AgCuSn2 (space group Pmm2, no. 25) was studied in GGA-PBEsol, where its average volume per atom equals 20.9 Å3/atom. wurtzite GaN was studied in GFN1-xTB (tight binding), where its average volume per atom equals 13.0 Å3/atom. When it is measured, the volume is 11.52 Å³/atom (diffraction). TaVMoC2 (space group R3m) was studied in PET-OMat-S (machine-learned potential), where its average volume per atom equals 11.6 Å3/atom. Be3Te4Zn (space group P-43m, no. 215) was studied in GGA-PBEsol, where its average volume per atom equals 23.5 Å3/atom.